Computed values

Crystal  Space group  Case  observed  Theory  Result
Mn3O2S  C2221  -  -  PBE  density 4.33 g/cm³; cohesive energy 4.63 eV/atom
TlAgS  Pnma  -  formation enthalpy -72.91 kJ/mol (298 K, EMF)  optB86b-vdW  formation energy -0.2 eV/atom
Y2S3  Fddd  -  Y2S3 (P21/m): volume 23.57 Å³/atom (293 K, diffraction)  r2SCAN+rVV10  volume 26 Å³/atom
LiAuO2  I4122  -  -  PBE  formation energy -0.9 eV/atom
K<sub>4</sub>Ca<sub>4</sub>Mo<sub>2</sub>S<sub>9</sub>  P-1  -  -  r2SCAN  density 2.70 g/cm³; cohesive energy 4.23 eV/atom
Ag<sub>2</sub>MgO<sub>2</sub>  P4<sub>1</sub>2<sub>1</sub>2  -  -  HSE06  calculated least direct gap 1.79 eV; density 6.27 g/cm³; energy above competing phases 65 meV/atom
U<sub>3</sub>ON<sub>2</sub>  I4/mmm  NSP calculation  -  r2SCAN  volume 14 Å³/atom
TaSiAs  P4/nmm  -  -  PBE  bulk modulus 160 GPa
RbBiHf<sub>2</sub>O<sub>6</sub>  P4mm  -  -  HSEsol  volume 14 Å³/atom
MgGeO<sub>2</sub>(OH)<sub>2</sub>  P2<sub>1</sub>/c  -  -  r2SCAN  net magnetic moment 0.0 μB/atom
YPtAl  Pnma  -  -  PBE  density 8.67 g/cm³; energy above competing phases -70 meV/atom; cohesive energy 5.54 eV/atom; states at Fermi level 0.52 per eV per atom
Rb<sub>2</sub>MgMnF<sub>6</sub>  Fm-3m  -  -  HSE06  calculated band gap 6.1 eV
Hf<sub>2</sub>SnS<sub>6</sub>  P-3m1  -  -  r2SCAN+rVV10  formation energy -1.4 eV/atom
KNiCoSe<sub>3</sub>  C222<sub>1</sub>  -  -  r2SCAN  largest atomic moment 2.06 μB; magnetisation 0.00 T; size of the spin polarisation at Fermi level 0.0 %; lead of parallel spins over the best other order -22 meV per magnetic atom
Be<sub>6</sub>As<sub>3</sub>P  C2  -  -  diffusion Monte Carlo on cohesion (with LDA's fixed nodes, against r2SCAN)  correction by diffusion Monte Carlo to the cohesive energy -0.29 eV per atom
Hf3ZnN  Pm-3m  -  -  PBE  formation energy -0.7 eV/atom
K<sub>2</sub>Fe<sub>4</sub>O<sub>7</sub>  P-31m  -  -  PBE  formation energy -1.4 eV/atom
Mn<sub>2</sub>VO<sub>5</sub>  Cc  -  -  r2SCAN+U  lead of parallel spins over the best other order 25.9 meV per magnetic atom
PbSnF6  R-3  -  -  HSE06  calculated least direct gap 6.95 eV
RbLi2Br3  Cmc21  -  -  r2SCAN+rVV10  volume 30 Å³/atom
cubic CsGeBr3  Pm-3m  -  -  r2SCAN+rVV10  density 4.46 g/cm³; energy above competing phases 10 meV/atom; cohesive energy 3.09 eV/atom
LiLa<sub>2</sub>RhO<sub>6</sub>  P2<sub>1</sub>/c  double counting: following, kelvin: 600  -  PBEsol+DMFT at 600 K  magnetic ions' share of the states at the poorer edge of the gap by DMFT, taken as 0 if there is no gap or a wide band sets it 0.0 %
Cs<sub>2</sub>CdHfS<sub>4</sub>  Fddd  -  -  PBE  formation energy -1.3 eV/atom
wurtzite MnO  P63mc  start: HSE06  MnO (Fm-3m): band gap 3.6 eV (298 K)  G₀W₀@HSE06  band gap by G0W0 from HSE06 2.63 eV; least direct gap within one spin by G0W0 from HSE06 2.67 eV; splitting of the conduction edge between the spins by G0W0 from HSE06 0.00 eV; splitting of the valence edge between the spins by G0W0 from HSE06 0.00 eV